DFT results

At the SevenNet-l3i5 (machine-learned potential) level, alpha-quartz GeO2 (P3221) shows a volume of 14 Å³/atom. In experiments on it, the volume is 13.53 Å³/atom (diffraction).
According to SevenNet-l3i5 (machine-learned potential), PbSe$_2$Ta (No. 187) (uniaxial [11$\bar{2}$0] strain of -1%) (remark: without LO-TO splitting) has a highest zone-center phonon frequency of 255 cm-1.
According to r2SCAN, Ti5Ga4 (P63/mcm) has a lattice constant a of 7.823 Å, a lattice constant c of 5.396 Å, a density of 6.019 g/cm³, a mean distance to the nearest neighbour of 2.636 Å, a shortest distance from Ga to its first shell of neighbours of 2.608 Å and a longest distance from Ga to its first shell of neighbours of 2.798 Å. Measurements on it find a = 7.861, c = 5.452 Å (Ti5Ga4 type).
According to r²SCAN0, LiCaGaAs2 (P3m1) (-2.4% biaxial strain in the (0001) plane) has a calculated band gap of 1.4 eV.
At the MACE-MPA-0 (machine-learned potential) level, AlGa$_2$O$_6$Sc (No. 8) (-1.5% isotropic strain within the (100) plane) shows a volume of 11 Å³/atom.
At the PBE level, BaTiO$_3$ (barium metatitanate) (No. 38) (-3% isotropic strain within the (010) plane) shows a calculated smallest direct gap of 2.753 eV. Experiment gives unstrained BaTiO3 (tetragonal, P4mm) a smallest direct gap of 3.13 eV (single crystal, 298 K, from k^2 extrapolation, optical absorption edge).
According to rigid-ion Morse (force field), cubic strontium titanium trioxide (No. 221) (uniaxial [110] strain of +2.4%) has an energy relative to the unstrained cell of 5.229 meV/atom and a uniaxial stress, positive in tension of 5.700 GPa.
According to PBEsol+D3, demicheleite-(Br) (bismuth thiobromide) has a volume of 25 Å³/atom. In experiments on it, the volume is 26.00 Å³/atom (diffraction).
At the PET-OMAD-S (machine-learned potential) level, NiAs-type molybdenum mononitride (ε$_{biax}$ = +1% in the (0001) plane, all other strains zero) shows an energy relative to the unstrained cell of 4.419 meV/atom and a mean in-plane stress, positive in tension of 7.106 GPa.
According to PBE+D3(BJ), Sb$_2$Se$_2$Te (No. 166) (-1% isotropic strain within the (0001) plane) has a strain normal to the (0001) plane of 1.068 %.
At the PBEsol level, an atomically thin sheet of MoTe$_4$W (uniaxial strain of +1.5% in the sheet plane, transverse to the shortest primitive vector) shows an energy relative to the unstrained cell of 2.181 meV/atom and a uniaxial stress, positive in tension of 1.304 N/m.
At the HSE06 level, CdCu$_2$SnTe$_4$ (No. 121) shows a calculated smallest direct gap of 0.654 eV.
According to PBE, NaCl-type scandium monoarsenide (-2% isotropic strain within the (001) plane) has a volume of 20 Å³/atom. In experiments on unstrained ScAs (Fm-3m), the volume is 20.39 Å³/atom (diffraction).
According to LDA+U, Pb2TiSnO6 (Amm2) has a hole mass (harmonic mean over directions) of 0.552 m_e.
At the PBE level, orthorhombic yttrium orthochromite (+1% isotropic strain within the (100) plane) (remark: not the ground state) shows a volume of 11 Å³/atom.
At the HSE06@PBE level, alpha-lithium aluminium oxide (No. 166) shows a calculated smallest direct gap of 8.417 eV.
According to PET-MAD-S 1.6 (machine-learned potential), TaNbP2 (Imm2) has a volume of 16 Å³/atom.
According to PBE+D3, Al2AsSb (P-4m2) (on the lattice of Ga2AsSb) (remark: without LO-TO splitting) has a highest zone-center phonon frequency of 355 cm-1.
According to PBE, Ca$_2$O$_6$SnTi (No. 123) has a density of 4.521 g/cm³, a mean distance to the nearest neighbour of 2.113 Å, a lattice constant a of 3.985 Å, a lattice constant c of 7.928 Å and a mean distance from the Ca site to its 12 nearest neighbours of 2.814 Å.
At the r2SCAN level, Cd$_3$Mg$_3$S$_5$Se (No. 156) (lattice parameters set to Mg$_3$Zn$_3$S$_5$Se values) shows a hole mass (harmonic mean over directions) of 0.500 m_e.
According to PBE+D3(BJ), LaTe$_3$ (lanthanum tritelluride) (No. 63) (uniaxial [010] strain of -1%) has a calculated band gap of 0.0 eV. Experiment gives unstrained LaTe3 (Cmcm) a band gap of 0 eV (a metal, no gap).
At the PBEsol level, Ag$_3$CuNi$_2$Sn$_2$ (No. 6) (+1% isotropic strain within the (001) plane) shows a lattice constant a of 6.733 Å, a lattice constant b of 4.299 Å, a lattice constant c of 8.629 Å, a density of 9.867 g/cm³, a mean distance to the nearest neighbour of 2.632 Å and a shortest distance from Ni to its first shell of neighbours of 2.537 Å.
According to RPBE, AlInSb$_2$ (No. 25) has a density of states within about 0.2 eV of the Fermi level of 0.426 states/eV per atom and a mean Fermi velocity of 9.525 10⁵ m/s.
According to PBEsol, As$_2$GaIn$_6$P$_5$ (No. 107) (+2.4% isotropic strain within the (001) plane) has a volume of 21 Å³/atom.